Computed values

At the DFT (LDA) level, CdGa$_2$S$_4$ (cadmium thiogallate) (No. 227) shows a calculated minimum direct energy gap of 1.657 eV. Experiment gives CdGa2S4 (thiogallate, I-4) a smallest direct gap of 3.25 eV (300 K, forbidden transition, optical).
At the DFT-PBEsol level, ordered Ti$_{0.5}$Zr$_{0.5}$GeO$_4$ (No. 119) shows an E$_f$ of -2.47 eV per atom.
According to DFT (LDA), PbGeSSe (No. 38) has a m$_e$* of 0.18 m_e.
According to DFT-r2SCAN, ordered In$_{0.5}$Ga$_{0.5}$As (No. 156) ((0001) plane strained biaxially by +0.8%) has a strain energy of 1.414 meV per atom and a ⟨σ$_∥$⟩ (tension positive) of 1.087 GPa.
According to DFT-PBE, face-centered cubic ruthenium metal has an elastic constant C$_{44}$ of 250.4 GPa, an isotropic Poisson ratio (VRH) of 0.252, a longitudinal sound velocity v$_l$ (polycrystalline) of 6.883 km/s, a transverse elastic wave velocity in the polycrystal of 3.963 km/s and an elastic Debye temperature θ$_D$ of 544.3 K. When Ru (A3, P63/mmc) is measured, the Debye temperature is 580 K. When Ru (P63/mmc) is measured, the longitudinal speed of sound is 6530 m/s. When Ru (hcp, P63/mmc) is measured, the Poisson's ratio is 0.25 and the transverse speed of sound is 3740 m/s.
According to DFT-PBE, BaNaAgSnSe$_4$ (No. 5) (remark: doubtful) has a static dielectric constant of 13.9.
According to MACE-MPA-0 (machine-learned potential), PtNi$_3$GeSi$_3$ (No. 6) has an E$_f$ of -0.48 eV per atom.
At the PET-OMat-S (machine-learned potential) level, SrMnSbF (No. 129) ((001) in-plane biaxial strain of +1.5%, no out-of-plane cell relaxation) (remark: doubtful: it relaxed to a cell whose proportions differ from the given one's by over 8%) shows a strain energy of 4.247 meV per atom and a ⟨σ$_∥$⟩ (tension positive) of 1.808 GPa.
At the DFT-PBE level, RhSi (rhodium silicide) (No. 14) ((100) plane strained biaxially by -1%) shows a unit-cell parameter a of 4.654 Å, a lattice parameter b of 4.561 Å, a lattice parameter c of 5.580 Å, a D$_{calc}$ of 8.099 g/cm³, a mean nearest-neighbour distance of 2.408 Å and a smallest first-neighbour distance of silicon of 2.408 Å. Experiment gives RhSi (P21/c) a = 4.589, b = 4.573, c = 5.524 Å (powder, on the paper's own axes). Experiment gives unstrained RhSi (B20, P213) a density of 8.5 g/cm³ (X-ray density).
According to EAM (force field), TiTaMo (Imma) (+1.8% shear strain between [100] and [001]) has a strain energy of 1.486 meV per atom and a shearing stress (τ) of 1.496 GPa.
According to LAK, MoSnS$_2$Te$_2$ (No. 44) has an average volume per atom of 30.6 Å³ per atom.
At the rev-vdW-DF2 level, Au$_7$Ag$_3$Sn$_2$Bi$_3$ (No. 156) shows a density of states within about 0.4 eV of the Fermi energy of 0.359 states/eV per atom.